At the rev-vdW-DF2 level, hexagonal HfAuAl [P-6m2] shows a density of states within about 0.2 eV of the Fermi energy of 0.496 states/eV per atom and a mean carrier speed at the Fermi energy of 4.982 10⁵ m/s.

According to HSE06+BSE, monoclinic ScAl3N4 [Pm] ((100)-plane biaxial strain: +3%, cell clamped out of plane) has a RI at 589 nm (incl. excitons) of 2.436.

According to LDA, tetragonal NaCdPO4 [I-4] (+3% (100) biaxial strain) has a theoretical E_g of 3.03 eV.

According to HSE06, Mg2Cd2Te3S [Cm] has a longitudinal sound velocity v_l (polycrystalline) of 3.706 km/s, an aggregate shear-wave velocity V_S of 1.842 km/s and a Debye temperature from elastic wave velocities of 195.0 K.

According to DD-PBE0, orthorhombic Al4GaN5 [Immm] has a theoretical direct band gap of 5.178 eV.

At the HSE06 level, MgCu2SiSSe3 [Cm] shows a theoretical E_g of 2.24 eV.

According to r2SCAN+rVV10, rhombohedral BiGeSbSe4 [R3m] has an enthalpy of formation of -0.28 eV/atom.

According to r2SCAN, monoclinic Cs2NaTaTe2Se2 [C2] has an enthalpy of formation of -1.13 eV/atom.

According to LDA, cubic Sr6HfO8 [Fm-3m] has a volume per atom of 16.5 Å³ per atom.

According to SCAN+rVV10, trigonal In2Bi2S5 [P-3m1] has a density of states within about 0.2 eV of the Fermi energy of 0.221 states/eV per atom.

At the r2SCAN level, orthorhombic ZrTiSi2O8 [Immm] shows a density of 4.612 g/cc, an average nearest-neighbor distance of 1.835 angstrom, an a of 5.755 angstrom, a unit-cell parameter b of 6.274 angstrom, a c of 6.447 angstrom and a ⟨d⟩ from the Si site to its 6 NNs of 1.823 angstrom.

According to LDA, trigonal TiV2Si2C5 [P3m1] has an enthalpy of formation of 0.01 eV/atom.

At the optB88-vdW level, monoclinic Cs2H2SSe [Pm] (remark: doubtful: it relaxed to a cell whose proportions differ from the given one's by over 8%) shows a conduction-band effective mass of 0.35 mₑ.

According to LDA, tetragonal CsRbGeBr4 [I4mm] (remark: doubtful) has an average ε_∞ of 6.089 and a mean long-wavelength refractive index of 2.468.

At the r2SCAN+D3(BJ) level, rhombohedral In4Se3S [R3m] (-0.5% [11-20] uniaxial strain) shows a strain energy E_s of 0.140 meV per atom and a uniaxial normal stress (compression negative) of -0.315 GPa.

According to r2SCAN, hexagonal Mn3Ge (+0.8% (0001) biaxial strain) has a lowest zone-center optical phonon frequency (negative if imaginary) of 108.8 cm-1.

At the r2SCAN level, NaLaLi2Cl6 [R3] shows a density of 2.692 g/cc, an average nearest-neighbor distance of 2.557 angstrom, an a of 6.774 angstrom, a c of 18.09 angstrom and an average distance d_avg from Li to the 6 nearest atoms of 2.614 angstrom.

According to PET-MAD-S 1.6 (machine-learned potential), tetragonal Sc3Ti3Ru2Al4 [I4/mmm] has a lowest zone-center optical phonon frequency (negative if imaginary) of 110.6 cm-1.

At the PBEsol level, monoclinic BAl6Sb3As4 [C2/m] (remark: without LO-TO splitting) shows a highest optical phonon frequency at Γ of 281 cm-1.

At the MACE-MPA-0 (machine-learned potential) level, MoSi5Sn6 [P3m1] shows a volume per atom of 27.6 Å³ per atom.

According to r2SCAN, tetragonal TaAs [I4_1md] has an a of 3.444 angstrom, a c of 11.70 angstrom, a density of 12.25 g/cc, an average nearest-neighbor distance of 2.609 angstrom and an average distance d_avg from Ta to the 6 nearest atoms of 2.616 angstrom. As measured, TaAs (I41md) has a = 3.437, c = 11.646 Å (tetragonal NbAs-type, 300 K, powder XRD).

According to BEEF-vdW, monoclinic Pb3SSe2 [C2/c] has a volume per atom of 29.8 Å³ per atom.

At the rVV10 level, monoclinic In3GaSe2S2 [Cm] shows a K_0 of 30 GPa.

According to PET-OMAD-S (machine-learned potential), orthorhombic PtCu [Pmmn] has a K_0 of 208 GPa.

At the PBEsol level, orthorhombic Fe2Zn2OTe3 [C222] shows an aggregate shear-wave velocity V_S of 1.563 km/s and a Debye temperature from elastic wave velocities of 190.0 K.

According to PBEsol, CsRbBr2F2 [I4mm] (at 1 GPa) has a volume per atom of 27.0 Å³ per atom.

According to PBEsol, monoclinic Hg2MgZn3S6 [Cm] has an aggregate shear-wave velocity V_S of 2.073 km/s, a Debye temperature from elastic wave velocities of 248.7 K and a harmonic mean of the directional hole effective masses of 0.338 mₑ.

According to evGW0@r2SCAN, rhombohedral SrTiN2 [R-3m] (keeping the SrHfN2 lattice) has a theoretical E_g of 0.62 eV. Experimentally, unstrained SrTiN2 (P4/nmm) has a band gap of 1.63 eV (polycrystal, optical absorption edge).

According to r2SCAN, orthorhombic Re2FeSn3 [Cmmm] (remark: doubtful) has a K_0 of 141 GPa.

At the HISS level, trigonal Cd3MgS3Te [P3m1] shows a volume per atom of 26.6 Å³ per atom.

According to HISS, Ti4C3O [Cmmm] has a density of states within about 0.2 eV of the Fermi energy of 0.210 states/eV per atom.

According to LAK, tetragonal Ge3Si [P-4m2] has a theoretical direct band gap of 1.227 eV.